DFT results

At the SevenNet-0 (machine-learned potential) level, Ni<sub>4</sub>AgW (F-43m) shows a B<sub>0</sub> of 214 GPa.
At the PET-MAD-S 1.6 (machine-learned potential) level, AuP<sub>2</sub> (P2<sub>1</sub>/c) (remark: without LO-TO splitting) shows a maximum zone-center phonon frequency (no LO-TO splitting) of 452 1/cm.
At the SG4 level, Cd<sub>2</sub>Ag<sub>2</sub>Ba<sub>2</sub>S<sub>5</sub> (C2/m) shows an enthalpy of formation of -0.99 eV/atom.
At the r2SCAN level, KRhSe2 (R-3m) shows a m<sub>e</sub>* of 0.34 m_e.
At the optB88-vdW level, TiLaC (Pmmn) shows a mean density of states in a window of roughly ±0.2 eV centred on E<sub>F</sub> of 1.074 states/eV per atom.
At the HSE06 level, WGe2 (I4/mmm) (-1% uniaxial strain along [110]) (remark: without LO-TO splitting) shows a maximum zone-center phonon frequency (no LO-TO splitting) of 283 1/cm.
According to PBEsol, PtAg<sub>9</sub> (P4/mmm) (remark: without LO-TO splitting) has a maximum zone-center phonon frequency (no LO-TO splitting) of 184 1/cm.
At the PBEsol level, Ti<sub>5</sub>ZrC<sub>6</sub> (P-3m1) shows a mean density of states in a window of roughly ±0.4 eV centred on E<sub>F</sub> of 0.164 states/eV per atom.
According to PBEsol, FeMn<sub>2</sub>Si (Pmmm) (remark: doubtful; without LO-TO splitting) has a maximum zone-center phonon frequency (no LO-TO splitting) of 397 1/cm.
At the PET-MAD-S 1.6 (machine-learned potential) level, Ti<sub>3</sub>Se<sub>5</sub>Te (P3m1) (remark: doubtful: it includes the strain energy of another functional's geometry) shows an enthalpy of formation of -1.23 eV/atom.
At the r2SCAN level, GaZrHf (P6<sub>3</sub>/mmc) shows a ρ<sub>0λ</sub> along c of 6.795 10⁻¹⁶ Ω m².
According to PBEsol, L12 zirconium trialuminide (at a pressure of 6 GPa) has a volume of 16.0 Å³/atom. Experiment gives ZrAl3 (I4/mmm) at ambient pressure a volume of 17.26 Å³/atom (diffraction).